Computed values

Within vdW-DF2, ilmenite NiTiO3 (R-3) (+2% uniaxial strain along [0001]) is found to have a highest spin moment of any atom of 1.538 Bohr magnetons. Measurements on unstrained NiTiO3 (R-3) find an ordered moment of 2.25 μB (for Ni).
Within r2SCAN-L, monoclinic Y2Zn2Cu (C2/m, monoclinic) is found to have a N(E) within ~0.2 eV of EF of 0.730 states/eV per atom.
Within AK13, orthorhombic In2GaAlN4 (Amm2, orthorhombic) is found to have a calculated band-gap energy of 1.46 eV.
monoclinic AmBr2 (P2_1/c, monoclinic) was studied in r2SCAN, where its mean atomic volume equals 33.1 Å³/atom.
Within rVV10, triclinic C7H6N4Se3 (P-1, triclinic) is found to have a VRH shear modulus G of 4.89 GPa, a polycrystalline Young's modulus (Hill) of 12.94 GPa and a ν_VRH of 0.324.
tetragonal GaAl4As5 (I-4m2, tetragonal) (+2% uniaxial strain along [110], other dimensions held) was studied in r2SCAN+rVV10, where its directionally averaged hole effective mass (harmonic mean) equals 0.240 m_0.
monoclinic Li2CaAsP (Cm, monoclinic) was studied in WC, where its N(E) within ~0.4 eV of EF equals 0.177 states/eV per atom.
Within MACE-MPA-0 (machine-learned potential), rhombohedral CdSiN2 (R-3m, rhombohedral) is found to have a mean atomic volume of 16.1 Å³/atom.